DFT results

* TaMo₂Si₂C₅ (#156): DFT-PBEsol (remark: without LO-TO splitting) highest phonon wavenumber at q = 0 (without LO–TO splitting) 792 cm⁻¹
* Pb₃SnS₄ (#38), (001) biaxial strain, ε = +1.6%: DFT (LDA) (remark: without LO-TO splitting) highest phonon wavenumber at q = 0 (without LO–TO splitting) 248 cm⁻¹
* Fr2CuAgO4 (Amm2): DFT-HSE06 (remark: without LO-TO splitting) highest phonon wavenumber at q = 0 (without LO–TO splitting) 655 cm⁻¹
* rhombohedral Bi₂Se₃: r2SCAN+D3(BJ) (remark: without LO-TO splitting) highest phonon wavenumber at q = 0 (without LO–TO splitting) 184 cm⁻¹ [observed: highest zone-centre phonon 180 cm⁻¹ (bulk A1g(2) mode, cooled in He-flow cryostat, Raman scattering)]
* AlB2 (P6/mmm), +2.4% uniaxial strain along [11-20]: DFT (LDA) (remark: doubtful; without LO-TO splitting) highest phonon wavenumber at q = 0 (without LO–TO splitting) 985 cm⁻¹ [observed: unstrained AlB2 (hexagonal AlB2-type, P6/mmm): highest zone-centre phonon 980 cm⁻¹ (Raman scattering)]
* K2NaAgF6 (Fm-3m), on the lattice of K2NaCuF6: DFT-PBEsol (remark: doubtful: the cells may be in different spin or electronic states, so their differences needn't come from the stated change; without LO-TO splitting) highest phonon wavenumber at q = 0 (without LO–TO splitting) 550 cm⁻¹
* GeTiO₄ (#47): DFT-PBEsol (remark: without LO-TO splitting) highest phonon wavenumber at q = 0 (without LO–TO splitting) 821 cm⁻¹
* CuPtF₆ (#148), uniaxially strained by +2% along [0001], zero transverse strain: DFT-PBEsol (remark: without LO-TO splitting) highest phonon wavenumber at q = 0 (without LO–TO splitting) 552 cm⁻¹
* PdSiS₃ (#12), uniaxial strain ∥ [010]: -2.25%: rVV10 (remark: without LO-TO splitting) highest phonon wavenumber at q = 0 (without LO–TO splitting) 548 cm⁻¹
* NbAu₄ (#87): DFT-HSE06 (remark: without LO-TO splitting) highest phonon wavenumber at q = 0 (without LO–TO splitting) 164 cm⁻¹
* VNi₂Ag (#123): DFT-r2SCAN (remark: without LO-TO splitting) highest phonon wavenumber at q = 0 (without LO–TO splitting) 289 cm⁻¹
* La₂Zn₂AsSbO₂ (#99), (001) biaxial strain, ε = +0.8%: DFT-r2SCAN (remark: without LO-TO splitting) highest phonon wavenumber at q = 0 (without LO–TO splitting) 402 cm⁻¹
* Rb₂HgSe (#225): DFT-r2SCAN (remark: without LO-TO splitting) highest phonon wavenumber at q = 0 (without LO–TO splitting) 87 cm⁻¹
* InGa₃P₂Sb₂ (#6): PET-OMat-S (machine-learned potential) (remark: without LO-TO splitting) highest phonon wavenumber at q = 0 (without LO–TO splitting) 313 cm⁻¹
* TiHf₂ (#65): DFT-r2SCAN (remark: without LO-TO splitting) highest phonon wavenumber at q = 0 (without LO–TO splitting) 184 cm⁻¹
* VNO₂F₆ (#65), at 3 GPa: rVV10 (remark: doubtful: it relaxed to a cell whose proportions differ from the given one's by over 8%; without LO-TO splitting) highest phonon wavenumber at q = 0 (without LO–TO splitting) 2327 cm⁻¹